First-principles data

DFT-PBE predicts that NbW6 in C2/m has a mean atomic volume of 16.4 Å³ per atom.
WC predicts that ordered InGa0.5Al0.5O3 in R3 (-0.8% (0001) biaxial strain) (remark: doubtful) has a hole conductivity effective mass (directional harmonic mean) of 2.048 m_e.
MACE-MPA-0 (machine-learned potential) predicts that ordered Na1.5Li0.5ZnS2 in Imm2 has a mean atomic volume of 21.1 Å³ per atom.
DFT-PBE gives Co3Mn in C2/m a formation enthalpy of 0.09 eV/atom.
DFT-PBEsol predicts that cubic FeVSb (remark: without LO-TO splitting) has an ω_max(Γ) of 283 1/cm.
DFT-PBEsol gives ordered Sn0.5Si0.5O2 in P2 a mean atomic volume of 17.4 Å³ per atom.
In the lab, GaN (P63mc) shows a Debye temperature of 600 K (298 K). DFT (LDA) gives α-gallium nitride an elastic Debye temperature θD of 631.4 K.
DFT-PBEsol predicts that NbTiAlO6 in P42nm (uniaxially strained by +1% along [110]) has a length of lattice vector a of 4.601 Å, a cell parameter along the c axis of 8.811 Å, a mass per unit volume of 4.696 g/cm³, an average nearest-neighbor distance of 1.926 Å, a minimum distance from O to its nearest neighbors of 1.895 Å and a longest O–neighbour distance in the first coordination sphere of 2.012 Å.
PET-OMAD-S (machine-learned potential) predicts that Mo2Ba3O7 in I4/mmm (remark: without LO-TO splitting) has an ω_max(Γ) of 550 1/cm.
DFT-PBE predicts that Ir5Ni2Pt in Pm (at 6 GPa) has a DOS within ~0.2 eV of EF of 1.368 states/eV per atom.
When unstrained MnGeO3 (Pbca) is measured, the volume is 12.20 Å³/atom (diffraction). DFT-PBEsol gives ilmenite-type MnGeO3 in R-3 (-1% uniaxial strain along [0001]) a mean atomic volume of 10.4 Å³ per atom.
SCC-DFTB (tight binding) gives Ag in Fm-3m (at 1.5 GPa) a DOS within ~0.2 eV of EF of 0.333 states/eV per atom and an average Fermi velocity of 11.74 10⁵ m/s.
PBEsol+SOC predicts that TeSe in P4/mmm (-2.25% uniaxial strain along [110]) (remark: doubtful) has a strain-induced change in total energy of 4.196 meV per atom.
MACE-MPA-0 (machine-learned potential) gives FeMo3N4 in P2/m (uniaxially strained by +1.5% along [010]) a strain-induced change in total energy of 2.735 meV per atom and a uniaxial stress σ (positive in tension) of 5.952 GPa.
In experiments on SiO2 (Fd-3m) at ambient pressure, the volume is 15.04 Å³/atom (diffraction). Tersoff (force field) gives silica in Fd-3m (at a pressure of 4.5 GPa) a mean atomic volume of 17.6 Å³ per atom.
RPBE gives HfWO4 in P4/mmm (+3% biaxial strain in the (110) plane) a DOS within ~0.2 eV of EF of 0.946 states/eV per atom, a strain-induced change in total energy of 29.79 meV per atom and an average in-plane stress (tensile positive) of 15.08 GPa.